Computed values

Compound, Symmetry, System, Method, Remark, Result, measured
Pr₂MoN₂O₂, P6̄m2, external pressure of 2.5 GPa, PBE, -, lattice constant a 3.434 Å; lattice constant c 9.787 Å; density 7.274 g/cm³; mean distance to the nearest neighbour 2.191 Å; mean distance from the Pr site to its 6 nearest neighbours 2.433 Å, -
Ga₄P₃Sb, Amm2, -, PBE, -, lattice constant a 4.014 Å; lattice constant b 8.052 Å; lattice constant c 11.39 Å; density 4.452 g/cm³; mean distance to the nearest neighbour 2.421 Å; shortest distance from P to its first shell of neighbours 2.369 Å, -
Cd₂SiMoO₇, Cm, -1% uniaxial strain parallel to [010], PBEsol, -, lattice constant a 6.629 Å; lattice constant b 9.056 Å; lattice constant c 5.091 Å; density 5.085 g/cm³; mean distance to the nearest neighbour 1.796 Å; shortest distance from Mo to its first shell of neighbours 1.774 Å, -
Au₂BiAsO₈, C2, +2% uniaxial strain parallel to [100], PBE, -, lattice constant a 8.636 Å; lattice constant b 7.135 Å; lattice constant c 6.730 Å; density 6.473 g/cm³; mean distance to the nearest neighbour 1.922 Å; shortest distance from As to its first shell of neighbours 1.789 Å, -
BiFeO₃, R3m, -, PBEsol, -, lattice constant a 5.437 Å; lattice constant c 6.894 Å; density 8.831 g/cm³; mean distance to the nearest neighbour 1.989 Å, "BiFeO3 (rhombohedral R3c): density = 8.33 g/cm³ (powder, X-ray density, XRD Rietveld)"
Cu₇AuIn₄, P6̄m2, external pressure of 8 GPa, PBEsol, -, lattice constant a 4.374 Å; lattice constant c 10.51 Å; density 10.50 g/cm³; mean distance to the nearest neighbour 2.535 Å; mean distance from the Cu site to its first shell of neighbours 2.775 Å, -
trigonal Se, P3121, +3% biaxial strain in the (0001) plane, r²SCAN+D3(BJ), doubtful, lattice constant a 4.454 Å, "unstrained Se (hexagonal, P3121): a = 4.366, c = 4.959 Å (298 K)"
Co₂AlPb₂, P3̄m1, +1% (0001) biaxial strain, LDA, -, lattice constant a 4.032 Å; density 10.20 g/cm³; mean distance to the nearest neighbour 2.515 Å; shortest distance from Al to its first shell of neighbours 2.413 Å; longest distance from Al to its first shell of neighbours 2.413 Å; strain normal to the (0001) plane -1.511 %, -
Mn₅Pd₅B₂, I4̄, -, PBE, -, lattice constant a 7.601 Å; lattice constant c 10.74 Å, -
Te, P3₁21, -, r²SCAN, -, lattice constant a 4.577 Å; lattice constant c 5.902 Å; density 5.936 g/cm³; mean distance to the nearest neighbour 2.826 Å, "a = 4.457, c = 5.927 Å (hexagonal), density = 6.24 g/cm³ (hexagonal-rhombohedral, 293 K)"
BiFeVO₅, P1̄, -, PBE+U, -, lattice constant a 5.368 Å; lattice constant b 7.064 Å; lattice constant c 7.104 Å, -
ZrTiO4, P21212, -, PBE, -, lattice constant a 4.766 Å; lattice constant b 5.132 Å; lattice constant c 5.704 Å; density 4.835 g/cm³; mean distance to the nearest neighbour 1.967 Å; shortest distance from Zr to its first shell of neighbours 2.035 Å, "ZrTiO4 (orthorhombic, Pbcn): density = 5.15 g/cm³ (theoretical density from unit cell)"
TiCu, P-6m2, -0.8% biaxial strain in the (0001) plane, PBEsol, -, lattice constant a 2.634 Å; lattice constant c 4.549 Å; density 6.769 g/cm³; mean distance to the nearest neighbour 2.634 Å; shortest distance from Cu to its first shell of neighbours 2.634 Å; longest distance from Cu to its first shell of neighbours 2.736 Å, unstrained TiCu (amorphous): density = 6.25 g/cm³
TiMoC₂, R3̄m, +2.4% uniaxial strain parallel to [0001], r²SCAN, -, lattice constant a 3.039 Å; lattice constant c 15.51 Å; density 6.738 g/cm³; mean distance to the nearest neighbour 2.174 Å; shortest distance from C to its first shell of neighbours 2.169 Å; longest distance from C to its first shell of neighbours 2.190 Å, -
HfNaTeSe, R3m, at 8 GPa, PBEsol, -, lattice constant a 3.714 Å; lattice constant c 21.38 Å; density 7.958 g/cm³; mean distance to the nearest neighbour 2.712 Å; mean distance from the Na site to its 6 nearest neighbours 2.855 Å, -
BiIr₂NbS₈, Pmn2₁, -, r²SCAN+D3(BJ), -, lattice constant a 3.571 Å; lattice constant b 12.05 Å; lattice constant c 11.48 Å; density 6.341 g/cm³; mean distance to the nearest neighbour 2.415 Å; shortest distance from S to its first shell of neighbours 2.311 Å, -
BaSrTi2O6, P4/mmm, -, PBEsol, -, lattice constant a 5.576 Å; lattice constant c 3.937 Å; density 5.653 g/cm³; mean distance to the nearest neighbour 2.131 Å; shortest distance from Ba to its first shell of neighbours 2.788 Å; longest distance from Ba to its first shell of neighbours 2.808 Å, -
Pb₃ZrTi₂O₉, Cmm2, -, PBE, -, lattice constant a 5.568 Å; lattice constant b 16.71 Å; density 7.369 g/cm³; mean distance to the nearest neighbour 2.017 Å; shortest distance from Zr to its first shell of neighbours 1.946 Å; longest distance from Zr to its first shell of neighbours 2.103 Å, -
GeSi₅, P3̄m1, -, PBEsol, -, lattice constant a 3.850 Å; lattice constant c 19.09 Å; density 2.887 g/cm³; mean distance to the nearest neighbour 2.361 Å, -
Hf3ZrNb2N6, P3m1, +2.4% biaxial strain in the (0001) plane, r²SCAN, -, lattice constant a 3.252 Å; lattice constant c 15.22 Å; density 10.68 g/cm³; mean distance to the nearest neighbour 2.248 Å; longest distance from Hf to its first shell of neighbours 2.298 Å; strain normal to the (0001) plane -2.302 %, -
MgAl2O4, Imma, +1.2% biaxial strain in the (010) plane, PBE, -, lattice constant a 5.777 Å; lattice constant b 5.742 Å; lattice constant c 8.219 Å; density 3.466 g/cm³; mean distance to the nearest neighbour 1.871 Å; shortest distance from O to its first shell of neighbours 1.800 Å, "unstrained MgAl2O4 (spinel, Fd-3m): density = 3.58 g/cm³"
PtNiSi₂, Pmc2₁, -3% uniaxial strain parallel to [001], PBE, -, lattice constant a 3.522 Å; lattice constant b 5.897 Å; lattice constant c 5.245 Å; density 9.449 g/cm³; mean distance to the nearest neighbour 2.335 Å; shortest distance from Ni to its first shell of neighbours 2.317 Å, -
CsMnSe₂O₈, C2, -, PBE+U, -, lattice constant a 9.223 Å; lattice constant b 5.419 Å; lattice constant c 9.062 Å; β of the conventional cell 91.70 °, -
ScBi₂FeO₆, R3, +2.4% (0001) biaxial strain, PBEsol, -, lattice constant a 5.779 Å; lattice constant c 13.81 Å; density 7.668 g/cm³; mean distance to the nearest neighbour 2.072 Å; shortest distance from Sc to its first shell of neighbours 2.062 Å; longest distance from Sc to its first shell of neighbours 2.202 Å, -
HfSnSe₄, P4/mmm, external pressure of 1 GPa, r²SCAN, -, lattice constant a 4.615 Å; lattice constant c 6.855 Å; density 6.974 g/cm³; mean distance to the nearest neighbour 2.817 Å; shortest distance from Sn to its first shell of neighbours 2.965 Å; longest distance from Sn to its first shell of neighbours 2.965 Å, -
K₂Hg₃Ge₂S₈, C2, -, PBEsol, -, lattice constant a 9.621 Å; lattice constant b 8.347 Å; lattice constant c 9.665 Å; density 4.641 g/cm³; mean distance to the nearest neighbour 2.385 Å; β of the conventional cell 94.25 °, "a = 9.595, b = 8.361, c = 9.664 Å (single crystal, 293 K, single-crystal X-ray diffraction, on the paper's own axes); K2Hg3Ge2S8 (α, orthorhombic, Aea2): density = 4.674 g/cm³ (from X-ray cell)"
wurtzite InN, P63mc, -, PBE, -, lattice constant a 3.583 Å; lattice constant c 5.791 Å; density 6.647 g/cm³; mean distance to the nearest neighbour 2.184 Å, "a = 3.533, c = 5.693 Å (300 K), density = 6.99 g/cm³ (wurtzite)"
Ni₃Zn₂Al, P4/mmm, -, PBE, -, lattice constant a 2.769 Å; lattice constant c 9.447 Å; density 7.651 g/cm³; mean distance to the nearest neighbour 2.497 Å, -
ZrNiAl, P6̄2m, -4.5% (0001) biaxial strain, PBEsol, -, lattice constant a 6.507 Å; lattice constant c 3.786 Å; density 6.346 g/cm³; mean distance to the nearest neighbour 2.559 Å; shortest distance from Ni to its first shell of neighbours 2.475 Å; longest distance from Ni to its first shell of neighbours 2.723 Å, unstrained ZrNiAl (P-62m): a = 6.915 Å (X-ray diffraction)
sinoite (Si₂N₂O), -, +1.5% (010) biaxial strain, PBE, -, lattice constant a 9.100 Å; lattice constant b 5.508 Å; lattice constant c 4.971 Å; density 2.670 g/cm³; mean distance to the nearest neighbour 1.687 Å; shortest distance from O to its first shell of neighbours 1.648 Å, "Si2N2O (Cmc21): a = 8.843, b = 5.473, c = 4.835 Å (diffraction, on the paper's own axes); unstrained Si2N2O (sinoite, Cmc21): density = 2.84 g/cm³ (calculated density)"
InScAsI, P-6m2, at 2 GPa, rev-vdW-DF2, -, lattice constant a 3.918 Å; lattice constant c 17.54 Å; density 5.152 g/cm³; mean distance to the nearest neighbour 2.734 Å; shortest distance from I to its first shell of neighbours 3.019 Å; longest distance from I to its first shell of neighbours 3.019 Å, -
Ga₄P₂SbAs, Cm, +2.4% (001) biaxial strain, PBEsol, -, lattice constant a 15.20 Å; lattice constant b 4.087 Å; lattice constant c 6.872 Å; density 4.775 g/cm³; mean distance to the nearest neighbour 2.430 Å; shortest distance from P to its first shell of neighbours 2.344 Å, -